DFT results

With r2SCAN, we obtain for a neutral Fe-on-Ti antisite in TiNbFe4 in F-43m (24-atom cell) (remark: doubtful) a mean radial shift ⟨Δr⟩ of the defect's first neighbours (negative if inward) of -0.020 Å and a maximum host-atom displacement of 0.078 Å.
Calculations on a (11$\bar{2}$0)-oriented Be$_{6}$NiZn surface in R$\bar{3}$m (3.7 Å slab) with r2SCAN yield an electronic density of states near the Fermi level (within about 0.2 eV) of 0.333 states/eV per atom.
Calculations on a free-standing 2D crystal of HfPtS$_{6}$Sn in P312 (2-layer-thick film) with rVV10 yield a cleaving energy of 0.4 J/m^2.
With r2SCAN, we obtain for scandium at the hafnium position in Al$_{4}$CrHf in Pmma (with 12.5% scandium) an electronic density of states near the Fermi level (within about 0.4 eV) of 0.421 states/eV per atom, a near-E$_{F}$ spin polarization of -30.92 %, a total spin moment per cell of 14.39 μB and a maximum atom-resolved spin moment of 2.319 μB.
Calculations on a (10$\bar{1}$0)-oriented MgPb$_{3}$S$_{2}$Se$_{2}$ surface in R$\bar{3}$m (4.7 Å slab) with HSE06 yield an ionization energy of 5.2 eV.
With WC, we obtain for a (110)-oriented FePt$_{2}$W surface in P4/mmm (7.7 Å slab) (remark: doubtful: it includes the strain energy of another functional's geometry) a surface energy of 2.8 J/m^2.
With HSE06, we obtain for Bi2LiK2Rb2Cs in R-3m a V/N of 43 A^3/atom.
With r2SCAN, we obtain for germanium at the aluminum position in AlBiO$_{6}$Sr$_{2}$ in P2$_{1}$/c (substitution level 1/4) a lattice parameter a of 5.667 Å, a b lattice parameter of 5.641 Å, a c lattice constant of 9.770 Å, an average distance from the dopant site to its 6 nearest neighbors of 1.910 Å and a relative change in volume per atom of 1.651 %.
Calculations on a free-standing 2D crystal of F$_{8}$MgO$_{2}$V$_{2}$ in C2/m (3-layer-thick film) with LDA yield an E$_{vac}$ − E$_{CBM}$ of 6.6 eV.
With r2SCAN+rVV10, we obtain for a (110)-oriented CoRu$_{3}$Si$_{5}$W surface in P4mm (8.2 Å slab) a surface energy of 1.8 J/m^2.
With PBEsol, we obtain for a (110)-oriented IrMgSc$_{2}$ surface in Fm$\bar{3}$m (11.7 Å slab) a surface energy of 1.3 J/m^2.
With PBEsol, we obtain for a neutral Cu-on-In antisite in Pd9CuIn2 in P4/mmm (24-atom cell) an electronic density of states near the Fermi level (within about 0.4 eV) of 0.901 states/eV per atom.
With PBEsol, we obtain for zinc at the manganese position in AlFe$_{2}$Mn in Fm$\bar{3}$m (substitution level 1/8) (remark: not the ground state; doubtful: two programs disagree under PBEsol) a ΔE$_{sub}$ of 0.8 eV.
Calculations on AgAl in P2$_{1}$/m with r2SCAN yield an electronic density of states near the Fermi level (within about 0.2 eV) of 0.221 states/eV per atom.
In experiments on AsNiS (P213), the volume is 15.28 Å³/atom (diffraction). With PET-OMat-S (machine-learned potential), we obtain for orthogersdorffite (AsNiS) a V/N of 15 A^3/atom.
Calculations on a (110)-oriented Mo$_{3}$V$_{5}$ surface in P4/mmm (8.5 Å slab) with r2SCAN yield a surface energy of 2.7 J/m^2.
With r2SCAN, we obtain for a (110)-oriented RuTa$_{5}$ surface in P4/mmm (9.1 Å slab) a surface energy of 2.8 J/m^2.
Calculations on GeNb$_{3}$Ru$_{3}$Si$_{2}$ in P$\bar{6}$2m with r2SCAN yield an electronic density of states near the Fermi level (within about 0.4 eV) of 0.646 states/eV per atom.
Calculations on neutral interstitial hydrogen in AlLa$_{2}$Pd$_{3}$Si$_{4}$ in P$\bar{4}$m2 (calculated in a cell of 40 atoms) with PBEsol yield an electronic density of states near the Fermi level (within about 0.4 eV) of 0.321 states/eV per atom.
Calculations on a (110)-oriented L10 CoNi surface (6.9 Å slab) with TM yield a calculated E$_{gap}$ of 0.0 eV.
Calculations on a (100)-oriented Au$_{2}$PdSn$_{6}$ surface in C2/m (15.1 Å slab) with HSE06 yield a calculated E$_{gap}$ of 0.0 eV.
Calculations on the (10-11) surface of Y4Zr3O12 in R-3 (9.6 Å film) with HSE06 yield an ionization energy of 6.3 eV.
Calculations on Cd$_{2}$HgS$_{3}$ in P1 with r2SCAN yield a lattice parameter a of 5.898 Å, a b lattice parameter of 7.215 Å and a c lattice constant of 8.332 Å.
Calculations on carbon at the arsenic position in AlAsGaSb in P$\bar{4}$m2 (substitution level 1/8) with OFR2 yield a calculated widest DOS gap near the Fermi level E$_{F}$ of 0.410 eV and a calculated energy gap between occupied and unoccupied states of 0.000 eV.